DFT results

Task: estimate the vdW-DF2 result for TiVO3 (R3c).
Answer: net magnetic moment μ 0.00 μB per atom

Task: estimate the r²SCAN+D3(BJ) result for C16H30Si2 (P-1) (at a pressure of 1 GPa) (remark: doubtful: two programs disagree under rVV10).
Answer: orientationally averaged effective hole mass (harmonic average) 2.640 m_0

Task: estimate the SevenNet-0 (machine-learned potential) result for beta-berlinite (AlPO4) (-1% isotropic strain within the (0001) plane).
Answer: elastic strain energy 0.977 meV atom⁻¹ and direction-averaged in-plane stress σ_ip (positive for tension) -1.079 GPa

Task: estimate the r2SCAN result for Pb2Y2ZnW2O12 (R-3) (+0.5% biaxial strain in the (0001) plane).
Answer: volume 12.7 Å3/atom

Task: estimate the HSE06 result for CaIn2Te4 (I422) (ε_biax = -4.5% in the (001) plane, all other strains zero).
Answer: mean nearest-neighbour distance 2.870 Å, shortest In nearest-neighbour distance 2.790 Å and maximum distance from In to its first-shell neighbors 2.790 Å

Q: What does PBEsol give for CaSeO3 (P2_1/c) (-1.5% isotropic strain within the (010) plane)?
A: The theoretical minimum vertical band gap is 4.444 eV.

Q: What does r²SCAN+SOC give for MoPtAu (Cmmm)?
A: The mean density of states in a window of roughly ±0.2 eV centred on E_F is 0.696 states/eV per atom.

Q: What does PBEsol give for Re3Al5 (Cmmm)?
A: The D_calc is 10.06 g cm⁻³, the mean nearest-neighbour distance is 2.644 Å, the lattice constant a is 7.470 Å, the b-axis length is 7.772 Å, the lattice parameter c is 3.943 Å and the mean distance d_avg of the 12 nearest atoms from the Re site is 2.735 Å.

Task: estimate the HSE06 result for Mo (Fm-3m) (remark: doubtful: it includes the strain energy of another functional's geometry).
Answer: energy relative to bcc 581.0 meV atom⁻¹

Q: What does B1WC give for BP (P6_3/mmc) (+0.75% isotropic strain within the (0001) plane)?
A: The theoretical band gap E_g is 1.35 eV.
Experimentally, unstrained BP (F-43m) has a band gap of 2.0 eV (298 K).

Task: estimate the TM result for Mn4Si7 (P-4c2) (-1.6% uniaxial strain along [001]) (remark: doubtful: the cell isn't fully relaxed).
Answer: volume 11.4 Å3/atom
Measurements on unstrained Mn4Si7 (P-4c2) find a volume of 12.12 Å³/atom (diffraction).

Q: What does PBEsol+DMFT give for Ca2MnBiO6 (C2/m) (-0.8% uniaxial strain parallel to [010])?
A: The theoretical band gap E_g is 0.00 eV.

Task: estimate the vdW-DF-cx result for LiRhSe2 (P-3m1) (at a pressure of 4 GPa).
Answer: bulk elastic modulus 88 GPa

Q: What does r²SCAN+rVV10 give for Sc2CuAlO5 (P3m1) (remark: doubtful)?
A: The orientationally averaged effective hole mass (harmonic average) is 3.659 m_0.

Q: What does HSE06+D3(BJ) give for Zr3Se2 (I4/mmm)?
A: The mean density of states in a window of roughly ±0.2 eV centred on E_F is 0.286 states/eV per atom, the G_Hill is 69.09 GPa, the Young's modulus E in the Hill approximation is 170.2 GPa, the elastic stiffness c11 is 210.9 GPa, the elastic stiffness c12 is 126.1 GPa and the elastic stiffness c13 is 63.10 GPa.

Q: What does r2SCAN give for CsRb3P2Br10 (Pmm2) (remark: doubtful)?
A: The average electron effective mass is 0.66 m_0.

Task: estimate the PBEsol result for K2ZrTaN6 (Fm-3m) (remark: without LO-TO splitting).
Answer: maximum zone-center phonon frequency (no LO-TO splitting) 795 1/cm

Task: estimate the N12 result for GeCu2O4 (C2/c).
Answer: net magnetic moment μ 0.00 μB per atom

Q: What does r²SCAN+D3(BJ)+SOC give for C3H3BrN2S3 (P21/m)?
A: The orientationally averaged effective hole mass (harmonic average) is 2.570 m_0.

Q: What does PET-OMAD-S (machine-learned potential) give for CsGaSe3 (Cc)?
A: The formation energy is -0.77 eV/atom.

Task: estimate the r2SCAN result for SrPbSSe (R3m).
Answer: average electron effective mass 0.26 m_0

Q: What does PBE give for Y16Ni4Zn3Al (R3m)?
A: The volume is 24.8 Å3/atom.

Task: estimate the PET-MAD-S 1.6 (machine-learned potential) result for Ca3Ag3SbP2 (P-6).
Answer: formation energy -0.82 eV/atom

Q: What does WC give for KIn2TiCl6 (R3)?
A: The mean density of states in a window of roughly ±0.2 eV centred on E_F is 0.696 states/eV per atom, the spin polarization around the Fermi energy is 100 % and the largest atomic spin magnetic moment is 0.951 μB.